Calculated properties

- tetragonal hafnium titanate (I$\bar{4}$m2): HSE06 calculated direct gap E$_g$,dir 3.984 eV
- trigonal Ga$_2$TeSe (P$\bar{3}$m1), 2D sheet, layer count 3: r²SCAN+D3(BJ) calculated direct gap E$_g$,dir 1.277 eV [observed: GaTe0.5Se0.5 (alloy, monoclinic, C2/m): band gap 1.8 eV (nanostructure, photoluminescence)]
- vacancy-ordered double perovskite cesium tin(IV) iodide (111), t$_{film}$ = 20.0 Å: HSE03 calculated direct gap E$_g$,dir 0.766 eV
- rhombohedral Sn$_2$GeSe$_6$ (R$\bar{3}$), 2D sheet, layer count 3: HSE06 calculated direct gap E$_g$,dir 1.161 eV
- GaAl2As3 (P3m1), (11-20) surface, 4.0 Å film: HSE06@PBE calculated direct gap E$_g$,dir 2.628 eV
- orthorhombic indium oxide (010) (Pbcn), t$_{film}$ = 5.5 Å: PBE0@PBE calculated direct gap E$_g$,dir 2.711 eV [observed: bulk In2O3 (cubic, Ia-3): band gap 2.8 eV (direct)]
- monoclinic GeSi$_2$N$_4$ (010) (P2$_1$/m), t$_{film}$ = 7.4 Å: HSE06 calculated direct gap E$_g$,dir 2.201 eV
- calcium chloride, slab cut parallel to the (001) plane, t ≈ 10 Å, outermost Ca atoms replaced with Mg: PBEsol calculated direct gap E$_g$,dir 4.969 eV
- trigonal CdMgSSe (11$\bar{2}$0) (P3m1), t$_{film}$ = 6.3 Å: BLYP calculated direct gap E$_g$,dir 2.623 eV
- 3C-silicon carbide (110) (F$\bar{4}$3m), hydrogen-terminated film, 10.8 Å thick: HSE06@PBE calculated direct gap E$_g$,dir 2.859 eV [observed: bulk SiC (3C, F-43m): smallest direct gap 6.0 eV (298 K)]
- tetragonal Ga$_3$P$_2$As (I$\bar{4}$m2): MS2 calculated direct gap E$_g$,dir 1.807 eV
- CuPt-ordered GaInAs$_2$ (11$\bar{2}$0), t$_{film}$ = 6.2 Å: PW91 calculated direct gap E$_g$,dir 0.684 eV [observed: bulk Ga0.5In0.5As (alloy, F-43m): band gap 0.75 eV]
- monoclinic Al$_4$PAs$_3$ (010) (Cm), t$_{film}$ = 9.9 Å: LDA calculated direct gap E$_g$,dir 1.794 eV
- trigonal beryllium chloride (P$\bar{3}$m1), 2D sheet, layer count 2: HSE06 calculated direct gap E$_g$,dir 7.746 eV
- anatase-type zirconia (001) (I4$_1$/amd), t$_{film}$ = 10.8 Å: PBE calculated direct gap E$_g$,dir 3.272 eV [observed: bulk ZrO2 (monoclinic, P21/c): smallest direct gap 5.3 eV (electron energy loss spectroscopy)]
- trigonal Ga$_2$SeS (P3m1), 2D sheet, 1L nanosheet: HSE06@PBE calculated direct gap E$_g$,dir 3.233 eV
- hexagonal tungsten disulfide (P6$_3$/mmc), 2D sheet, layer count 2: HSE06@PBE calculated direct gap E$_g$,dir 2.418 eV [observed: bulk WS2 (P63/mmc): smallest direct gap 1.97 eV (spectroscopic ellipsometry)]
- stishovite (silica) (P4$_2$/mnm), (110) surface plane, t$_{film}$ = 8.9 Å: PBE+D3 calculated direct gap E$_g$,dir 3.359 eV [observed: bulk SiO2 (P42/mnm): optical gap 8.75 eV (single crystal, 290 K, optical absorption threshold)]
- hexagonal CaFCl (11$\bar{2}$0) (P6$_3$/mmc), t$_{film}$ = 5.9 Å: PBE calculated direct gap E$_g$,dir 4.819 eV
- beta-silicon nitride (0001), t$_{film}$ = 5.8 Å: PBE calculated direct gap E$_g$,dir 2.320 eV [observed: bulk Si3N4 (Fd-3m): band gap 5.05 eV]
- trigonal Al$_2$GaP$_3$ (11$\bar{2}$0) (P3m1), t$_{film}$ = 3.9 Å: HSE06 calculated direct gap E$_g$,dir 3.040 eV
- layered lithium cobalt oxide (R$\bar{3}$m): HSE06 calculated direct gap E$_g$,dir 4.267 eV
- monoclinic AlGaO3 (C2/m), (100) surface, 10.4 Å film: HSE06@PBE calculated direct gap E$_g$,dir 4.158 eV [observed: AlGaO3 (alloy, R-3c): band gap 6.45 eV (film, XPS energy-loss onset)]
- orthorhombic AgLiF$_2$ (Pmn2$_1$): SCAN calculated direct gap E$_g$,dir 1.977 eV